We ran DFT-PBE on neutral $\mathrm{Cu_{i}}$ in trigonal ordered Hf$_{0.5}$Zr$_{0.5}$Se$_{2}$ in P-3m1 (24-atom cell) (remark: doubtful) and found that its net spin magnetization integrated over the cell is 0.000 μ_B and its maximum spin magnetic moment on a single atom is 0.000 μ_B.
We ran r²SCAN+D3(BJ) on Nb3WS3Se4Te in Cm and found that its D(E) averaged from about 0.4 eV below to about 0.4 eV above E$_{F}$ is 0.521 states/eV per atom and its ΔE$_{mix}$ vs. Cm W$_{4}$S$_{3}$Se$_{4}$Te and Cm Nb$_{4}$S$_{3}$Se$_{4}$Te is -2.296 meV atom⁻¹.
When SiO2 (quartz, P3121) is measured, the mean surface energy is 0.78 J/m² (powder). When the (0001) facet of quartz (SiO$_{2}$) in P3$_{2}$21 (7.3 Å film) is calculated with SevenNet-l3i5 (machine-learned potential), the E$_{surf}$ is 2.19 J/m^2.
In experiments on the (001) surface of TiC (Fm-3m), the work function is 3.8 eV ((001) face, experiment quoted from Oshima et al.). When the cubic TiC(001) surface (12.9 Å film) is calculated with DFT-PBEsol, the electron work function is 4.61 eV.
We ran DFT-r2SCAN on $\mathrm{Bi_{Sn}}$ (next to 4 Ge) in rhombohedral ordered Sn$_{0.25}$Ge$_{0.625}$Si$_{0.125}$ in R3m (12.5% Bi) and found that its D(E) averaged from about 0.4 eV below to about 0.4 eV above E$_{F}$ is 0.114 states/eV per atom.
We ran MACE-MPA-0 (machine-learned potential) on the tetragonal VFe$_{2}$Co(110) surface in P4/mmm (8.1 Å film) and found that its E$_{surf}$ is 2.52 J/m^2.
We ran DFT-PBEsol on hexagonal PrZn$_{3}$Si$_{2}$ in P6/mmm and found that its theoretical band gap is 0.00 eV.
We ran DFT-PBE on the rhombohedral ordered Sc$_{0.5}$In$_{0.5}$N(10-10) surface in R-3m (4.7 Å film) and found that its mean nearest-neighbour distance is 2.094 angstrom, its slab thickness between the outermost nuclei is 3.627 angstrom and its smallest interatomic separation is 1.992 angstrom.
When an isolated sheet of tetragonal CuPbO$_{2}$ in P4mm (4 layers) is calculated with rev-vdW-DF2, the energy of cleavage is 0.69 J/m^2.
We ran PBE+D3(BJ) on cubic Al$_{3}$BP$_{4}$ in P-43m and found that its ΔE$_{mix}$ vs. F-43m BP and F-43m AlP is 155.0 meV atom⁻¹.
We ran HSE06@PBE on the monoclinic ZnSeO$_{4}$(001) surface in P2/c (9.6 Å film) (remark: doubtful: the cells may differ in a second way, such as a distortion that only some of them made, so their differences needn't come from the stated change) and found that its theoretical minimum direct band gap is 4.812 eV.
We ran PET-MAD-S 1.6 (machine-learned potential) on $\mathrm{Hf_{Mg}}$ in C15 MgZn$_{2}$ (1 in 8) and found that its energy of substitution is -0.33 eV.
When the (100) surface of IrNiGe2 in Pmn21 (5.4 Å film) is calculated with DFT-PBE, the electron work function is 4.66 eV.
We ran DFT-PBE on the (110) surface of ScVSi4 in F222 (6.2 Å film) (remark: doubtful: it includes the strain energy of another functional's geometry) and found that its E$_{surf}$ is 1.81 J/m^2.
When monoclinic ZnCd$_{2}$Sn$_{3}$O$_{6}$ in Cm is calculated with DFT-PBEsol, the mass per unit volume is 5.839 g/cm^3, the mean nearest-neighbour distance is 2.114 angstrom, the a is 14.44 angstrom, the lattice constant b is 5.511 angstrom, the cell length c is 5.386 angstrom and the lattice angle β of the conventional cell is 100.0 degrees.
When cubic CsRbCaZnBr$_{6}$ in F-43m is calculated with PBE+D3, the electron band mass is 0.31 m_e.